Within SevenNet-l3i5 (machine-learned potential), ordered Cd₀.₅Zn₀.₅S₀.₇₅Te₀.₂₅ [R3m] is found to have a bulk modulus B of 52 GPa.

C₁₄H₈Se₂ [P2₁/c] was studied in rVV10, where its bulk modulus B equals 13 GPa.

ScPtAuAl [F4̄3m] was studied in DFT-PBEsol, where its bulk modulus B equals 151 GPa.

Within SevenNet-l3i5 (machine-learned potential), Pb₂Sn₃O₈ [C2/m] is found to have a bulk modulus B of 65 GPa.

Within MACE-MPA-0 (machine-learned potential), Hg₃S₂Se [P4̄m2] is found to have a bulk modulus B of 45 GPa.

As measured, VO2 (monoclinic M1, P21/c) has a bulk modulus of 213 GPa (300 K, high-pressure powder XRD). VO₂ [C2/m] was studied in DFT-PBEsol, where its bulk modulus B equals 159 GPa.

Ti₃HfC₃ [Cmcm] was studied in DFT (r2SCAN), where its bulk modulus B equals 210 GPa.

ordered In₀.₅Al₀.₅Se [R3̄m] was studied in SevenNet-0 (machine-learned potential), where its bulk modulus B equals 41 GPa.

Within DFT (r2SCAN), AgGa₂S₃I [Cm] is found to have a bulk modulus B of 40 GPa.

Within DFT (r2SCAN), Y2ZrO2 [I4/mmm] is found to have a bulk modulus B of 62 GPa.

CsNa₂SbSe₄ [I4̄2m] was studied in DFT (r2SCAN), where its bulk modulus B equals 19 GPa.

Ba₄Al [I4/m] (on the lattice of Ba4Ga) was studied in DFT (r2SCAN), where its bulk modulus B equals 12 GPa.

Within DFT-PBEsol, TaW₃Pt₂ [Cmmm] is found to have a bulk modulus B of 303 GPa.

Ta₄RhSi [I422] was studied in DFT (r2SCAN), where its bulk modulus B equals 232 GPa.

Within DFT-PBEsol, B₃AlNP₃ [Amm2] is found to have a bulk modulus B of 162 GPa.

Within PET-OMat-S (machine-learned potential), Mn₅FeAu₂N₂ [I4/mmm] is found to have a bulk modulus B of 137 GPa.

CoPd₇ [Fm3̄m] was studied in SevenNet-0 (machine-learned potential), where its bulk modulus B equals 168 GPa.

Within DFT-PBEsol, TaF3Cl [Pm-3m] is found to have a bulk modulus B of 160 GPa.

Within DFT-PBEsol, HfPdFeGa [I-4m2] is found to have a bulk modulus B of 169 GPa.

In experiments on La2Pd2In (P4/mbm), the bulk modulus is 48 GPa (linear compressibilities under hydrostatic pressure). La₂Pd₂In [P4/mbm] was studied in CHGNet 0.3.0 (machine-learned potential), where its bulk modulus B equals 67 GPa.

Within PET-MAD-S 1.6 (machine-learned potential), Ag₂PtF₆ [P3̄m1] (remark: doubtful: the cell is unstable against strain in DFT) is found to have a bulk modulus B of 61 GPa.

Within PET-OMat-S (machine-learned potential), MgHg2Zn2Te5 [R3m] (R3m order with 36% unlike pairs) is found to have a bulk modulus B of 36 GPa.

Within DFT (r2SCAN), LuGaO₃ [Imma] is found to have a bulk modulus B of 172 GPa.

ordered Sr₂Zn₀.₅Cd₀.₅Sn₂OS₆ [P4̄] was studied in hybrid DFT (HSE06), where its bulk modulus B equals 41 GPa.

Within MACE-MPA-0 (machine-learned potential), SrNiCuSi [P63mc] is found to have a bulk modulus B of 64 GPa.

Within MACE-MPA-0 (machine-learned potential), Ta₃Ni₄ [I4/mmm] is found to have a bulk modulus B of 171 GPa.

Within DFT (r2SCAN), KFeO₃ [Pm3̄m] (on the lattice of KOsO3) is found to have a bulk modulus B of 92 GPa.

Within DFT (r2SCAN), FeIr₄Cd₃ [P4/mmm] is found to have a bulk modulus B of 195 GPa.

In the lab, ThS (Fm-3m) shows a bulk modulus of 145 GPa (powder, isothermal, static compression). ThS [Fm-3m] was studied in DFT (r2SCAN), where its bulk modulus B equals 123 GPa.

Rb₂MgGeS₄ [I4̄2m] was studied in DFT-PBEsol, where its bulk modulus B equals 27 GPa.

Cd3Hg3S2Se4 [P3m1] was studied in SevenNet-0 (machine-learned potential), where its bulk modulus B equals 45 GPa.

IrAl₅ [P4/mmm] was studied in PET-OMat-S (machine-learned potential), where its bulk modulus B equals 97 GPa.